First-principles data

| compound | symmetry | functional | low-frequency dielectric constant | experiment |
|---|---|---|---|---|
| BaAgBr3 | #63 | r2SCAN+rVV10 | 10.7 | - |
| Li4(BH4)Cl3 | P63cm | r2SCAN meta-GGA | 5.2 | - |
| Rb2WS4 | #62 | r2SCAN+rVV10 | 6.7 | - |
| Ac2MgSi3O10 | #2 | r2SCAN meta-GGA | 20.2 | - |
| TlReO4 | #36 | r2SCAN meta-GGA | 10.2 | - |
| NaAlB2O5 | #1 | r2SCAN+rVV10 | 6.7 | - |
| needle-like SrHfSe3 | - | r2SCAN+rVV10 | 22.3 | - |
| K2Sn(BO3)2 | R-3m | r2SCAN+rVV10 | 6.9 | - |
| RbNaHfO3 | #63 | r2SCAN meta-GGA | 8.4 | - |
| Ba2H2ICl | P4mm | r2SCAN+rVV10 | 8.7 | - |
| BaSn(BO3)2 | R-3 | r2SCAN meta-GGA | 10.1 | static permittivity 8.5 (dolomite type, ceramic, at 1 MHz) |
| WO3 | #9 | HSE06 hybrid DFT | 24.4 | WO3 (P21/c): static permittivity 300 |
| Ba2YAsO6 | #225 | DFT (PBEsol) | 20.6 | - |
| Hf2(CN2)N2 | #164 | r2SCAN meta-GGA | 17.3 | - |
| neighborite (NaMgF3) | - | r2SCAN meta-GGA | 6.8 | - |
| calcite-type AlBO3 | R-3c | r2SCAN+rVV10 | 8.0 | - |
| Rb2CuRhBr6 | #164 | r2SCAN+rVV10 | 8.9 | - |
| ThBe2C2 | #164 | HSE06+D3 | 35.6 | - |
| Li4Al3Si3O12Br | P-43n | r2SCAN+rVV10 | 5.0 | - |
| LiZnVO4 | #63 | r2SCAN meta-GGA | 12.5 | LiZnVO4 (R-3): static permittivity 7.6 (microwave dielectric measurement) |
| KPaO3 | #221 | r2SCAN meta-GGA | 19.1 | - |
| CsTaB2O6 | #8 | r2SCAN meta-GGA | 19.9 | - |
| KAuS | #63 | r2SCAN+rVV10 | 8.2 | - |
| Tl3InCl4 | #25 | r2SCAN+rVV10 | 40.0 | - |